First-principles data

Crystal & Space group & Case & observed & Theory & Remark & Result \\
\hline
AlInCu & Fmmm & (110) surface, 6.6 Å slab & - & DFT-PBEsol & - & surface energy 0.97 J/m2 \\
r-boron nitride & R3m & - & BN (F-43m): volume = 5.91 Å³/atom (diffraction) & DFT (LDA) & - & mean atomic volume 8.5 Å3/atom \\
W3S4Se2 & Cm & - & - & rev-vdW-DF2 & - & unit-cell parameter a 12.78 angstrom; lattice constant b 3.217 angstrom; lattice parameter c 9.765 angstrom \\
ordered Ga$_{0.5}$Al$_{0.5}$Sb & R3m & neutral antisite Ga on the Al sublattice, 28-atom supercell & - & DFT-PBE & - & theoretical gap between the highest occupied and lowest unoccupied levels 0.117 eV \\
PbCdO$_2$ & P2$_1$/m & (010) surface, 8.0 Å slab & - & SCAN & - & CBM depth below vacuum 2.99 eV \\
Ga$_2$RuLi & Fm-3m & (110) surface, 6.4 Å slab & - & DFT-PBE & - & surface energy 1.03 J/m2 \\
Cs6Cu2SO & P-3m1 & - & - & DFT-r2SCAN & - & hole conductivity effective mass (directional harmonic mean) 1.548 m₀ \\
orthorhombic ruthenium diboride & - & (100) surface, 8.5 Å slab & - & DFT-r2SCAN & - & electronic density of states near the Fermi level (within about 0.2 eV) 0.270 states/eV per atom \\
CsCl-type iron rhodium & - & (110) surface, 10.5 Å slab & - & DFT-PBEsol & - & surface energy 2.20 J/m2 \\
GeIn$_2$Te$_4$ & R3m & 2D sheet, 2 monolayers & - & DFT (LDA) & - & electronic density of states near the Fermi level (within about 0.2 eV) 0.254 states/eV per atom \\
PbMgLi$_2$ & P6$_3$/mmc & - & PbMgLi2 (Fm-3m): volume = 19.49 Å³/atom (diffraction) & PET-OMat-S (machine-learned potential) & - & mean atomic volume 22.7 Å3/atom \\
TaTiBa$_2$O$_6$ & P4/mmm & neutral missing Ba atom, relative to the pure elements, supercell of 30 atoms & - & MACE-MPA-0 (machine-learned potential) & - & E$_f$ 2.22 eV \\
hafnium disilicide (HfSi$_2$) & Fddd & (100) surface, 6.3 Å slab & HfSi2 (Cmcm): work function = 4.51 eV (298 K) & DFT-PBE & - & work function φ 3.83 eV \\
YAuS$_2$ & P3m1 & (11-20) surface, 4.4 Å slab & - & DFT-PBE & doubtful: the cells may differ in a second way, such as a distortion that only some of them made, so their differences needn't come from the stated change & surface energy 0.18 J/m2 \\
ordered WGe$_{0.5}$Si$_{1.5}$ & Cmmm & (010) surface, 11.9 Å slab & - & DFT-PBE & doubtful: it includes the strain energy of another functional's geometry & surface energy 2.10 J/m2 \\
ZnHgSiSe$_4$ & I-4 & neutral missing Hg atom, 35-atom supercell & - & DFT-PBE & - & avg. 1NN radial relaxation around the defect (+ outward, − inward) -0.279 angstrom; largest host-atom relaxation distance 0.331 angstrom \\
IrRu & P4/mmm & - & - & MACE-MPA-0 (machine-learned potential) & - & mean atomic volume 14.2 Å3/atom \\
CuNiCo & I4mm & (110) surface, 7.0 Å slab & - & DFT-PBEsol & - & average nearest-neighbor distance 2.387 angstrom; slab thickness between the outermost nuclei 5.244 angstrom; minimum distance between any two atoms 2.346 angstrom \\
Al$_4$Ag & R-3m & (10-11) surface, 7.5 Å slab & - & vdW-DF2 & doubtful: it includes the strain energy of another functional's geometry & surface energy 0.58 J/m2 \\
Pt2Al3 & P-3m1 & neutral Al-on-Pt antisite, 30-atom cell, Al-rich & - & DFT-PBE & doubtful: it includes the strain energy of another functional's geometry & E$_f$ 0.46 eV \\
niobium phosphide (NbP) & I4$_1$md & (110) surface, 7.1 Å slab & - & MACE-MPA-0+D3(BJ) (machine-learned potential) & - & surface energy 2.67 J/m2 \\
Fe$_3$W$_3$Ge$_2$ & Pmmm & - & - & DFT-PBE & - & net magnetization 0.73 μ_B/atom \\
Fe$_2$PCl & P4mm & 2D sheet, 4 monolayers & - & rev-vdW-DF2 & doubtful & work function φ 5.61 eV \\
Al$_9$Sr$_4$Ba & R-3m & - & - & PBE+D3 & doubtful: it includes the strain energy of another functional's geometry & ΔH$_{mix}$ relative to Sr$_5$Al$_9$ (R-3m) and Ba$_5$Al$_9$ (R-3m) -6.687 meV/atom \\